Calculated properties

As measured, SnSe (Fm-3m) has a volume of 27.27 Å³/atom (diffraction). At the r²SCAN+rVV10 level, α-SnSe shows a volume per atom of 27.3 Å^3/atom.